First-principles data

| formula | space group | observed | method | remark | result |
|---|---|---|---|---|---|
| Ac2MgMoO6 | P-1 | - | hybrid DFT (HSE06) | - | magnitude of the largest Mo magnetic moment within atomic spheres 1.04 Bohr magnetons |
| Fe4CoZnO8 | No. 160 | - | hybrid DFT (HSE06) | - | magnitude of the largest Fe magnetic moment within atomic spheres 4.00 Bohr magnetons; magnitude of the largest Co magnetic moment within atomic spheres 2.44 Bohr magnetons; magnitude of the largest O magnetic moment within atomic spheres 0.29 Bohr magnetons |
| CrNiMg30O32 | No. 123 | - | hybrid DFT (HSE06) | - | magnitude of the largest Cr magnetic moment within atomic spheres 3.18 Bohr magnetons; magnitude of the largest Ni magnetic moment within atomic spheres 1.71 Bohr magnetons |
| MnIF | P21/c | - | hybrid DFT (HSE06) | - | magnitude of the largest Mn magnetic moment within atomic spheres 4.23 Bohr magnetons |
| ZnCuGe2O6 | No. 15 | - | hybrid DFT (HSE06) | - | magnitude of the largest Cu magnetic moment within atomic spheres 0.77 Bohr magnetons |
| VCr2Li3O6 | No. 12 | - | hybrid DFT (HSE06) | - | magnitude of the largest Cr magnetic moment within atomic spheres 2.44 Bohr magnetons; magnitude of the largest V magnetic moment within atomic spheres 1.51 Bohr magnetons |
| Li3Ni4SbO8 | C2/m | - | hybrid DFT (HSE06) | - | magnitude of the largest Ni magnetic moment within atomic spheres 1.70 Bohr magnetons; magnitude of the largest O magnetic moment within atomic spheres 0.10 Bohr magnetons |
| ScNi2AsO6 | No. 146 | - | hybrid DFT (HSE06) | - | magnitude of the largest Ni magnetic moment within atomic spheres 1.70 Bohr magnetons |
| MoLiNaCl6 | No. 163 | - | hybrid DFT (HSE06) | - | magnitude of the largest Mo magnetic moment within atomic spheres 1.41 Bohr magnetons |
| CoV3O8 | P1 | CoV3O8 (alpha, orthorhombic Ibam): ordered moment 3.53 μB (for Co, 5 K, single crystal neutron diffraction) | hybrid DFT (HSE06) | - | magnitude of the largest Co magnetic moment within atomic spheres 2.54 Bohr magnetons; magnitude of the largest V magnetic moment within atomic spheres 0.73 Bohr magnetons |
| Ba3F8 | No. 8 | - | hybrid DFT (HSE06) | - | magnitude of the largest F magnetic moment within atomic spheres 0.52 Bohr magnetons |
| FeMnYO5 | No. 55 | - | hybrid DFT (HSE06) | - | magnitude of the largest Fe magnetic moment within atomic spheres 3.88 Bohr magnetons; magnitude of the largest Mn magnetic moment within atomic spheres 2.57 Bohr magnetons; magnitude of the largest O magnetic moment within atomic spheres 0.22 Bohr magnetons |
| FeCuLaCaO6 | No. 7 | - | hybrid DFT (HSE06) | - | magnitude of the largest Fe magnetic moment within atomic spheres 3.31 Bohr magnetons; magnitude of the largest Cu magnetic moment within atomic spheres 0.93 Bohr magnetons |
| Cr2Ca3Si3O12 | No. 230 | - | hybrid DFT (HSE06) | - | magnitude of the largest Cr magnetic moment within atomic spheres 2.48 Bohr magnetons |
| YIrF7 | P21/c | - | hybrid DFT (HSE06) | - | magnitude of the largest Ir magnetic moment within atomic spheres 0.53 Bohr magnetons |
| Cu2K3HP4O14 | No. 2 | - | hybrid DFT (HSE06) | - | magnitude of the largest Cu magnetic moment within atomic spheres 0.79 Bohr magnetons |
| BaCu2MnBr8 | C2/m | - | hybrid DFT (HSE06) | - | magnitude of the largest Mn magnetic moment within atomic spheres 4.45 Bohr magnetons; magnitude of the largest Cu magnetic moment within atomic spheres 0.58 Bohr magnetons |
| Fe4Cu3PrO12 | No. 204 | - | hybrid DFT (HSE06) | 4f moments left out | magnitude of the largest Fe magnetic moment within atomic spheres 3.98 Bohr magnetons |
| AgCuNi2F8 | Cmmm | - | hybrid DFT (HSE06) | - | magnitude of the largest Ni magnetic moment within atomic spheres 1.74 Bohr magnetons; magnitude of the largest Cu magnetic moment within atomic spheres 0.84 Bohr magnetons; magnitude of the largest Ag magnetic moment within atomic spheres 0.62 Bohr magnetons |
| Fe2Ba3TeO9 | No. 186 | - | hybrid DFT (HSE06) | - | magnitude of the largest Fe magnetic moment within atomic spheres 3.90 Bohr magnetons |
| Ti2CeO5 | No. 2 | - | hybrid DFT (HSE06) | - | magnitude of the largest Ce magnetic moment within atomic spheres 0.94 Bohr magnetons; magnitude of the largest Ti magnetic moment within atomic spheres 0.60 Bohr magnetons |
| potassium osmate | No. 12 | - | hybrid DFT (HSE06) | - | magnitude of the largest Os magnetic moment within atomic spheres 0.71 Bohr magnetons; magnitude of the largest O magnetic moment within atomic spheres 0.18 Bohr magnetons |
| WK3F7 | No. 8 | - | hybrid DFT (HSE06) | - | magnitude of the largest W magnetic moment within atomic spheres 0.99 Bohr magnetons |
| Cu2BiO4 | No. 88 | - | hybrid DFT (HSE06) | - | magnitude of the largest Cu magnetic moment within atomic spheres 0.70 Bohr magnetons |